1. Na3AlF6 in I4/mmm: HSE volume per atom 15 Å^3/atom [observed: Na3AlF6 (P21/c): volume 11.74 Å³/atom (diffraction)]
2. PtAuBi2 in P-3m1: r²SCAN volume per atom 25 Å^3/atom
3. CaNb2Se6 in C2/m: MS-B86bl volume per atom 29 Å^3/atom
4. La4Zn2Al in R-3m: GGA-PBEsol volume per atom 27 Å^3/atom
5. Pt3In in I4/mmm, under uniaxial strain of +0.8% in the [110] direction: HSE volume per atom 16 Å^3/atom [observed: unstrained Pt3In (Pm-3m): volume 15.86 Å³/atom (diffraction)]
6. Fr2AsOF5 in I4mm: r²SCAN volume per atom 22 Å^3/atom
7. chalcopyrite LiGaTe2 in I-42d: SevenNet-0 (machine-learned potential) volume per atom 31 Å^3/atom
8. InAl5As4P2 in P3m1, at 2 GPa: GFN1-xTB (tight binding) volume per atom 22 Å^3/atom
9. MgPb3Se2Te2 in Cmmm: r²SCAN volume per atom 30 Å^3/atom
10. Sb2InSn in P4/mmm, (001) in-plane biaxial strain of -1%: GGA-PBEsol volume per atom 27 Å^3/atom
11. TaWTi2C4 in C2/m: r²SCAN volume per atom 10 Å^3/atom
12. CO2 in Pbcn, 3 GPa: HSE06+D3 volume per atom 12 Å^3/atom [observed: CO2 (Pa-3) at ambient pressure: volume 14.82 Å³/atom (150 K, diffraction)]
13. CoPd5 in Cmmm: MEAM (force field) volume per atom 14 Å^3/atom
14. RhZn2Ga in P21/m, (001) in-plane biaxial strain of +1%: r²SCAN volume per atom 14 Å^3/atom
15. ordered CuSn0.5Ge0.5O3 in Pmm2, (001) in-plane biaxial strain of -1.5%: r2SCAN+D3(BJ) volume per atom 12 Å^3/atom
16. BaSr4Mg in Amm2: r²SCAN volume per atom 51 Å^3/atom
17. Cs2CrF4 in I4/mmm: GGA-PBEsol (remark: not the ground state) volume per atom 19 Å^3/atom
18. Zr4N4BrClI2 in Ama2: rev-vdW-DF2 volume per atom 23 Å^3/atom
19. TaNb2SiC4 in P3m1, P3m1 configuration, 30% heteroatomic pairs: SevenNet-l3i5 (machine-learned potential) volume per atom 13 Å^3/atom
20. GeSb2Se2Te2 in R-3m, 1 GPa: GGA-PBEsol volume per atom 26 Å^3/atom
21. LiCaH3 in Pm-3m: PBEsol+D3(BJ) volume per atom 9 Å^3/atom
22. AgBiSe2 in R3m: MN15 volume per atom 29 Å^3/atom [observed: AgBiSe2 (R-3m): volume 24.77 Å³/atom (diffraction)]
23. K2Au2TiSe4 in C222: r²SCAN volume per atom 27 Å^3/atom
24. ZnAlInS2Te2 in C2: r²SCAN volume per atom 28 Å^3/atom
25. ZnSb2Te in R3m: r2SCAN+D3(BJ) volume per atom 31 Å^3/atom
26. nitronium nitrate (N2O5): r2SCAN+D3(BJ) volume per atom 11 Å^3/atom [observed: volume 11.89 Å³/atom (diffraction)]
27. BeCN2 in I-42d: PET-OMat-S (machine-learned potential) volume per atom 10 Å^3/atom
28. AgAlSiTe2Se2 in C2, C2 order with 100% unlike pairs: GGA-PBEsol volume per atom 27 Å^3/atom
29. Ba2P2O7 in C2/m: GGA-PBEsol volume per atom 16 Å^3/atom [observed: Ba2P2O7 (Pnma): volume 16.33 Å³/atom (298 K, diffraction)]
30. Mo4IrRhCu2 in P4/mmm, (001) in-plane biaxial strain of -1.5%: GGA-PBEsol volume per atom 14 Å^3/atom
31. Rb2TlPO4 in Imm2: SCAN volume per atom 19 Å^3/atom
32. Ru8Si in I4/mmm, under uniaxial strain of +2.4% in the [110] direction: HSE volume per atom 13 Å^3/atom